{"formula": "PbRh2S6", "sg": "P-31m", "xc": "PBEsol", "calculated band gap [eV]": 0.00}
{"formula": "Mo2Ir3Co3", "sg": "Pm", "xc": "PBEsol", "density of states within about 0.2 eV of the Fermi level [states/eV per atom]": 0.818, "spin polarisation near the Fermi level [%]": 6.57, "largest spin moment on one atom [μB]": 0.597}
{"formula": "HfVSn2S8", "sg": "P3m1", "case": "without spin polarization", "xc": "LDA", "density of states within about 0.4 eV of the Fermi level [states/eV per atom]": 0.391}
{"formula": "molybdic oxide", "sg": "Cmcm", "case": "(100) plane strained biaxially by -0.8%", "xc": "HSE06", "calculated smallest direct gap [eV]": 1.925, "observed": "MoO3 (orthorhombic alpha-MoO3, Pnma): smallest direct gap 3.2 eV (nanostructure, diffuse reflectance spectroscopy)"}
{"formula": "TiMnSe8", "sg": "P422", "xc": "PBEsol", "formation energy [eV/atom]": -0.40}
{"formula": "CrPtAl", "sg": "P6_3/mmc", "xc": "MACE-MPA-0 (machine-learned potential)", "remark": "not the ground state", "volume [Å³/atom]": 15.0}
{"formula": "PbFI", "case": "2D sheet, uniaxial ΔL/L0 = -1% along the in-plane direction orthogonal to a shortest lattice vector", "xc": "LDA", "ionization energy [eV]": 6.64}
{"formula": "LuNiSi", "sg": "I4_1md", "xc": "MACE-MPA-0 (machine-learned potential)", "elastic constant C44 [GPa]": 43.25, "Poisson's ratio (Hill average)": 0.350, "longitudinal speed of sound in a polycrystal [km/s]": 4.328, "transverse speed of sound in a polycrystal [km/s]": 2.080, "elastic Debye temperature [K]": 269.4}